1. SnCSi6 (space group P-42m): PET-OMAD-S (machine-learned potential) formation energy 0.25 eV/atom
2. IrPtGe (space group F-43m): r²SCAN formation energy -0.29 eV/atom
3. MnWB4 (space group Immm): HISS (remark: doubtful) atomic volume 8.7 Å³ per atom
4. Ga2AlP2N (space group I-4m2): r2SCAN0 calculated Eg 2.43 eV
5. CsKNa2Se2 (space group P4mm): PBEsol atomic volume 30.7 Å³ per atom
6. BaMnO2 (space group Cmcm), in the BaCuO2 lattice: PBEsol lowest optical phonon frequency at Γ (imaginary shown as negative) 64.56 cm-1
7. ErZrTi2P2 (space group I4mm): HSE06 magnetization M 0.72 μB/atom
8. Pd: HSE06 electronic density of states near the Fermi level (within about 0.2 eV) 1.494 states/eV per atom, average Fermi velocity 3.750 10⁵ m/s
9. Cd3Hg2Zn3S8 (space group P3m1), at 3 gigapascals: Stillinger-Weber (force field) atomic volume 22.1 Å³ per atom
10. Ca4N2HCl (space group R-3m): HSE06 atomic volume 17.5 Å³ per atom
11. Rh3Ag (space group Cmmm), in the Pd3Ag lattice: PBEsol total EPC strength λ 0.632, electron MFP at room temperature 2.558 nm
12. FeAuF6 (space group R-3), -0.8% biaxial strain in the (10-10) plane: r²SCAN highest spin moment of any atom 3.993 μ_B, strain energy 0.337 meV per atom, average in-plane stress (tensile positive) -0.498 GPa
13. YTiPt (space group P4/nmm), in the YScPt lattice: PBEsol electronic density of states near the Fermi level (within about 0.2 eV) 1.089 states/eV per atom, polarization-averaged intraband plasma energy 3.048 eV, intraband plasma energy for polarisation parallel to the basal plane 3.331 eV, Drude plasma energy ħω_p along the c axis 2.384 eV, direction-averaged ρλ 14.49 10⁻¹⁶ Ω m², bulk resistivity × MFP, basal plane 12.85 10⁻¹⁶ Ω m²
14. CrAlS3 (space group Cmc21): r2SCAN+rVV10 atomic volume 19.3 Å³ per atom
15. Li5TaO5 (space group C2/m): vdW-DF2 atomic volume 10.3 Å³ per atom
16. SrO3 (space group Aea2), +1.5% shear deformation between [100] and [010]: HSE06 calculated lowest direct band-gap energy E_dir 4.418 eV
17. LaBrI2 (space group Cmcm), -3% biaxial strain in the (010) plane: r2SCAN+D3(BJ) strain energy 15.31 meV per atom, average in-plane stress (tensile positive) -2.296 GPa
18. Si2GeC (space group C2/m): r²SCAN atomic volume 15.3 Å³ per atom
19. Sn2PbSi5 (space group P-42m), -2.25% strain along the [001] axis, no transverse cell relaxation: PET-MAD-S 1.6 (machine-learned potential) strain energy 3.929 meV per atom, tension-positive uniaxial stress -2.171 GPa
20. Cs4KF5 (space group I4): r²SCAN (remark: without LO-TO splitting) highest-frequency Γ mode without LO–TO splitting 196 cm-1
21. ordered InSb0.6As0.4 (space group C2): PET-OMAD-S (machine-learned potential) lowest optical phonon frequency at Γ (imaginary shown as negative) 48.26 cm-1
22. SnS (space group P63mc): rVV10 atomic volume 27.6 Å³ per atom; vs expt.: SnS (Pnma): volume = 24.19 Å³/atom (diffraction)
23. monoclinic wolframite ScNbO4: PET-OMAD-S (machine-learned potential) K0 166 GPa
24. 10H-ZnS (space group P63mc), +1.5% biaxial strain in the (11-20) plane: LDA strain energy 3.893 meV per atom, average in-plane stress (tensile positive) 2.234 GPa